Simulation summary

compound, space group, case, theory, remark, result, measured
Mo1 N6 Ta1 W4, P3m1, "neutral vacancy on the W sublattice (site 3 of 4), 48-atom cell", PBEsol, -, DOS within ~0.4 eV of EF 0.596 states/eV per atom, -
NbInS2, -, "(11-20) film, about 8 Å thick, with Sb for the outermost Nb", PBEsol, -, electron work function 4.60 eV, -
Al2 As3 In1, Pmn2_1, -, LDA, -, hole eff. mass (directional harmonic avg.) 0.340 m₀, -
Al3 As3 Ga2 Sb2(010) slab, Imm2, 8.3 Å film, PBEsol, -, E_surf 0.65 J m⁻², -
Au2 Ca4 Ge1(10-11) slab, R-3m, 8.6 Å film, MGGAC, -, electron work function 2.67 eV, -
As3 P2 Sb1 Sc3 Y3, Cm, -, PBEsol, -, mean atomic volume 22.0 Å3/atom, -
C2 In1 Sn1 Ti4(11-20) slab, P-6m2, 7.8 Å film, HSE12s, -, electron work function 3.51 eV, -
Cl6 Cs2 Cu1 Mn1(100) slab, I4/mmm, 3.6 Å film, r²SCAN, -, E_surf 0.20 J m⁻², -
MgZnGa4O8, R3m, -, GW (G₀W₀@HSE06), -, calculated largest energy gap near the Fermi level 4.943 eV; calculated gap between the highest occupied and lowest unoccupied levels 4.943 eV, "MgZnGa4O8 (alloy, Fd-3m): band gap = 4.75 eV (optical absorption)"
Hf1 O2 Sc6 Zr1, Cm, -, r²SCAN, -, volumetric mass density 4.983 g/cm^3; mean nearest-neighbour distance 2.310 angstrom; unit cell dimension a 10.31 angstrom; lattice parameter b 6.465 angstrom; cell length c 5.712 angstrom; β angle of the conventional unit cell 90.02 deg, -
Mo1 Pt4(100) slab, I4/m, 15.5 Å film, PBEsol, -, E_surf 2.84 J m⁻², -
Al4 Pt2 Ti1 W1, Pmm2, -, LAK, -, DOS within ~0.4 eV of EF 0.465 states/eV per atom, -
Al1 In1 S1 Te2, Cm, -, rVV10, doubtful: the gap is so narrow that the bands may be inverted, electron band mass 0.13 m₀, -
Al2 Co2 Hf1 Ir2 Mn1, P-4m2, "neutral Co antisite on the Hf site, 32-atom cell, from the pure elements", MACE-MPA-0 (machine-learned potential), -, formation energy E_f 2.03 eV, -
C1 Ni3, R-3c, -, r²SCAN, -, DOS within ~0.4 eV of EF 0.586 states/eV per atom, -
RbCuFCl2, I4/mcm, "(100) surface, 7.3 Å film", r²SCAN, "doubtful: the k-mesh, or the interpolation on it, may be too coarse", DOS within ~0.2 eV of EF 0.215 states/eV per atom, -